InTe (I4/mcm): calculated and measured properties

Density
- calculated, HSEsol: 6.45 g/cm³
- calculated, HSE06+D3: 6.76 g/cm³
- calculated, GGA-PBEsol: 6.609 g/cm³
- experiment: 6.29 g/cm³ (298 K)

Lattice constant a
- calculated, GGA-PBEsol: 8.308 Å
- experiment: 8.444 Å (B37)
- experiment: 8.438 Å (single crystal, 300 K, single-crystal X-ray diffraction)

Formation energy
- calculated, HSEsol: -0.354 eV/atom
- calculated, r²SCAN: -0.387 eV/atom
- calculated, MACE-MPA-0 (machine-learned potential): -0.318 eV/atom
- calculated, GGA-PBEsol: -0.253 eV/atom
- calculated, PET-MAD-S 1.6 (machine-learned potential): -0.397 eV/atom
- calculated, PET-OMAD-S (machine-learned potential): -0.256 eV/atom
- calculated, SevenNet-0 (machine-learned potential): -0.319 eV/atom
- calculated, HSE06+D3: -0.345 eV/atom
- calculated, r²SCAN+SOC: -0.38 eV/atom
- calculated, GGA-PBE: -0.289 eV/atom
- calculated, DFT-LDA: -0.269 eV/atom
- calculated, SevenNet-l3i5 (machine-learned potential): -0.297 eV/atom
- experiment: -17.2 kcal/mol, or -0.373 eV/atom (formation enthalpy, 298 K)
- experiment: -71.2 kJ/mol, or -0.369 eV/atom (formation enthalpy, 298.15 K, direct synthesis in a calorimetric bomb)

Bulk modulus
- calculated, DFT-LDA: 29.98 GPa
- calculated, GGA-PBEsol: 26.22 GPa
- experiment: 28.7 GPa (high-pressure diffraction)

Band gap
- calculated, HSE: 0.00 eV
- calculated, GGA-PBE: 0.00 eV
- calculated, LAK: 0.73 eV
- calculated, r²SCAN: 0.20 eV
- calculated, DFT-LDA: 0.00 eV
- calculated, HSE03: 0.00 eV
- calculated, revTPSS: 0.00 eV
- calculated, optB88-vdW: 0.00 eV
- calculated, revPBE: 0.00 eV
- calculated, GGA-PBEsol: 0.00 eV
- calculated, MS2: 0.00 eV
- calculated, WC: 0.00 eV
- calculated, HSE06+D3: 0.00 eV
- calculated, HSEsol: 0.00 eV
- experiment: 0.4 eV (tetragonal TlSe-type, 77 K, scanning tunnelling spectroscopy)
- experiment: 0.22 eV (polycrystal, optical absorption)

Lattice constant c
- calculated, GGA-PBEsol: 7.053 Å
- experiment: 7.139 Å (TlSe type, tetragonal)
- experiment: 7.136 Å
- experiment: 7.141 Å (single crystal, 300 K, single-crystal X-ray diffraction)
- experiment: 7.12 Å (TlSe type (B37))

Debye temperature
- calculated, DFT-LDA: 172 K
- calculated, GGA-PBEsol: 168.7 K
- experiment: 169 K (single crystal, calorimetric, T^3 term of the specific heat)